First-principles data

We ran Eliashberg theory (on r2SCAN's linear response, with PBEsol's spin-orbit correction) on Sc2BiSe (space group R-3m) and found that its Sommerfeld coefficient γ in r2SCAN, with any correction for spin-orbit coupling is 7.57 mJ/(mol K²), its superconducting temperature by anisotropic Eliashberg theory in r2SCAN, with any correction for spin-orbit coupling is 0.8 K, its electron-phonon coupling λ is 0.46, its superconducting temperature by isotropic Eliashberg theory in r2SCAN, with any correction for spin-orbit coupling is 0.8 K, its London penetration depth without defects in r2SCAN, with any correction for spin-orbit coupling is 67 nm and its coherence length without defects in r2SCAN, with any correction for spin-orbit coupling is 570 nm.
We ran r2SCAN+rVV10 on AgCd2GaSe2S2 (space group Cm) and found that its bulk modulus is 52 GPa.
We ran r2SCAN+U on NiPdO3 (space group R-3) and found that its net magnetic moment is 0.00 μB per atom.
When BaIn2O4 (space group Pna21) is calculated with r2SCANh, the volume is 17.8 Å³ per atom. In experiments on BaIn2O4 (P21/c), the volume is 14.68 Å³/atom (diffraction).
When CaCu2Al (space group R-3m) is calculated with r²SCAN, the computed band gap is 0.00 eV.
We ran r2SCAN+U on bismuth nickel oxide (space group R3) and found that its net magnetic moment is 0.00 μB per atom.
When CsRbCdSnTe4(021) (space group Fdd2) is calculated with r2SCAN+rVV10, the surface energy is 0.22 J/m².
When In3O4 (space group Fd-3m) is calculated with r2SCAN+rVV10, the contrast of the reflectance between polarisations at 555 nm is 0 points.
When Li2Cu2ScTe4 (space group P-3m1) (gap: HSE06, wavelength: 248, period: 100, width: 30, height: 150) is calculated with Meep, on r2SCAN, the wire-grid extinction ratio at 248 nm is 36.4 dB and the wire-grid transmittance at 248 nm is 43 %.
We ran r2SCAN+rVV10 on Ge3Te2Cl6 (space group P21/c) and found that its volume is 32.6 Å³ per atom.
We ran r²SCAN on inverse Heusler Fe2NiSi and found that its volume is 11.1 Å³ per atom.
We ran r²SCAN on BaLa5In2 (space group P4/mmm) and found that its largest atomic moment is 0.25 μB, its magnetisation is 0.01 T and its size of the spin polarisation at Fermi level is 4 %.
We ran r²SCAN on CuSi2P3 (space group Cc) and found that its shear modulus is 66 GPa and its Young's modulus is 164 GPa.
When the (130) surface of WMo (space group Cmmm) is calculated with r²SCAN, the surface energy is 3.57 J/m².
We ran r2SCAN+rVV10 on InSn2Cl5 (space group I4/mcm) and found that its density is 4.07 g/cm³, its energy above competing phases is 21 meV/atom and its cohesive energy is 3.18 eV/atom.
When α-dilithium oxide is calculated with r²SCAN, the hole mass in the lightest direction is 2.19 mₑ, the hole mass in the heaviest direction is 2.19 mₑ, the distance from the holes' edge to the other spin's is 0.00 eV and the holes' distance to the next band at their edge is 0.00 eV.
When PbMnGeO5 (space group Pbam) is calculated with r2SCAN+U, the net magnetic moment is 0.00 μB per atom.
When Pd3Cu2 (space group I4/mmm) is calculated with r²SCAN, the volume is 13.6 Å³ per atom.
We ran HSE06 on CuSn2SbTe4 (space group R3m) and found that its computed band gap is 0.25 eV.
When MoOsB4 (space group P-6m2) is calculated with r²SCAN, the formation energy is -0.31 eV per atom.
When Mg3As2I12 (space group P2) is calculated with HSE06, the computed least direct gap is 2.94 eV and the density is 4.18 g/cm³.
When Cs7Ag3(01-13) (space group P-3m1) is calculated with PBEsol, the surface energy is 0.14 J/m².
When TlInAl2As4 (space group I-4) is calculated with r2SCAN+rVV10, the volume is 25.6 Å³ per atom.
We ran r²SCAN on Li4Cu8GeSi3 (space group Pm-3m) and found that its bulk modulus is 113 GPa.